Simulation summary

At the HSE06 level, Sn$_4$SCl$_6$ (Cm, No. 8) shows a computed smallest direct gap of 2.80 eV.
According to HSE06, K$_2$TcBr$_4$Cl$_2$ (I4/mmm, No. 139) has a computed smallest direct gap of 2.68 eV and a computed electronic band gap E$_g$ with SOC included of 2.64 eV.
According to HSE06, Pr$_2$Te$_4$O$_{11}$ (C2/c, No. 15) (remark: 4f levels left out) has a computed smallest direct gap of 4.93 eV.
At the HSE06+D3 level, Cd$_4$TeS$_3$ (P-43m, No. 215) shows a computed smallest direct gap of 1.69 eV, a computed electronic band gap E$_g$ with SOC included of 1.56 eV, a ρ of 5.26 g/cm³ and an energy relative to competing phases of 32 meV/atom.
At the HSE06 level, Mg2NbN3 (P21/c) shows a computed smallest direct gap of 2.22 eV and a computed electronic band gap E$_g$ with SOC included of 2.22 eV.
At the HSE06 level, KAl(SO$_4$)$_2$ (P-3m1, No. 164) shows a computed smallest direct gap of 7.85 eV.
At the HSE06 level, AgMgGaSe$_3$ (Cm, No. 8) shows a computed smallest direct gap of 1.31 eV, a ρ of 4.74 g/cm³ and an energy relative to competing phases of 26 meV/atom.
At the HSE06 level, BiMg2O4 (P2221) shows a computed smallest direct gap of 2.02 eV.
At the HSE06 level, Pd8TcSe15 (P1) shows a computed smallest direct gap of 0.47 eV.
At the HSE06 level, SiNF (Pmn21) shows a computed smallest direct gap of 6.86 eV.
According to HSE06, Ruddlesden-Popper SrHo$_2$Al$_2$O$_7$ (remark: 4f levels left out) has a computed smallest direct gap of 6.08 eV.
According to HSE06, BaS3 (P-421m) has a computed smallest direct gap of 2.47 eV. As measured, BaS3 (P-421m) has an optical gap of 2.6 eV (give or take 0.1, at room temperature, from a Tauc plot of transmittance, on a polycrystalline film).
According to HSE06, Li$_2$GeTe$_3$ (Cmc2$_1$, No. 36) has a computed smallest direct gap of 1.84 eV and a computed electronic band gap E$_g$ with SOC included of 1.26 eV.
According to HSE06, BiAl2Se4 (P4/nnc) has a computed smallest direct gap of 3.05 eV and a computed electronic band gap E$_g$ with SOC included of 2.09 eV.
According to HSE06, SrZrN2 (R-3m) has a computed smallest direct gap of 1.72 eV and a ρ of 5.95 g/cm³.
According to HSE06, Ag$_2$ZnSiSe$_4$ (I-4, No. 82) has a computed smallest direct gap of 1.98 eV and a computed electronic band gap E$_g$ with SOC included of 1.92 eV.
According to HSE06, monoclinic SrAl$_2$O$_4$ has a computed smallest direct gap of 6.10 eV. Measurements on SrAl2O4 (P21) find an optical gap of 6.5 eV (onset of fundamental absorption in VUV spectra).
At the r2SCANh level, Li$_2$SrSnTe$_4$ (I-42m, No. 121) shows a computed smallest direct gap of 1.30 eV, a computed electronic band gap E$_g$ with SOC included of 1.30 eV, a ρ of 4.71 g/cm³ and an energy relative to competing phases of 11 meV/atom.
According to HSE06, Zn$_3$(AsO$_4$)$_2$ (P2$_1$/c, No. 14) has a computed smallest direct gap of 4.54 eV and a computed electronic band gap E$_g$ with SOC included of 4.38 eV.
At the HSE06 level, Y2MgBe2Si2O10 (P21/c) shows a computed smallest direct gap of 6.83 eV.
At the HSE06+D3 level, chalcopyrite CaGeN$_2$ shows a computed smallest direct gap of 4.26 eV, a computed electronic band gap E$_g$ with SOC included of 4.26 eV, a ρ of 4.62 g/cm³ and an energy relative to competing phases of -149 meV/atom.
According to HSE06, Sr$_3$Al$_2$P$_4$ (C2/c, No. 15) has a computed smallest direct gap of 1.95 eV.
At the HSE06 level, Bi12GeO20 (I23) shows a computed smallest direct gap of 4.03 eV, a computed electronic band gap E$_g$ with SOC included of 3.35 eV, a ρ of 9.04 g/cm³ and an energy relative to competing phases of -5 meV/atom. Experimentally, it has an optical gap of 3.0 eV (absorption edge, approximate) and a density of 9.2 g/cm³ (cubic, single crystal).
At the HSE06 level, Na$_2$W$_2$O$_7$ (Cmc2$_1$, No. 36) shows a computed smallest direct gap of 3.84 eV.
At the HSE06 level, pyrochlore Sc$_2$Si$_2$O$_7$ shows a computed smallest direct gap of 5.76 eV.
At the HSE06 level, BiGeTe$_3$ (R-3, No. 148) shows a computed smallest direct gap of 0.89 eV.
At the HSE06 level, defect chalcopyrite ZnAl$_2$Se$_4$ shows a computed smallest direct gap of 3.31 eV and a computed electronic band gap E$_g$ with SOC included of 3.17 eV. In experiments on it, the band gap is 3.5 eV (single crystal, 298 K) and the band gap is 3.68 eV (single crystal, 10 K, direct, from A exciton series limit, E||c, excitonic reflection spectra).
At the HSE06+D3 level, Cu$_3$NbSe$_2$S$_2$ (Cmm2, No. 35) shows a computed smallest direct gap of 2.83 eV, a computed electronic band gap E$_g$ with SOC included of 2.27 eV, a ρ of 5.09 g/cm³ and an energy relative to competing phases of 15 meV/atom.
According to HSE06, Cs$_3$Hg$_2$MnCl$_9$ (P-3m1, No. 164) has a computed smallest direct gap of 1.57 eV and a computed electronic band gap E$_g$ with SOC included of 1.07 eV.
At the HSE06 level, CaYAlO$_4$ (R3m, No. 160) shows a computed smallest direct gap of 5.36 eV and a computed electronic band gap E$_g$ with SOC included of 5.13 eV.
At the HSE06+D3 level, InGeS$_3$ (P-31m, No. 162) shows a computed smallest direct gap of 2.76 eV, a computed electronic band gap E$_g$ with SOC included of 1.92 eV, a ρ of 4.39 g/cm³ and an energy relative to competing phases of 8 meV/atom.
At the HSE06 level, pyrochlore Y$_2$Ti$_2$O$_7$ shows a computed smallest direct gap of 4.52 eV.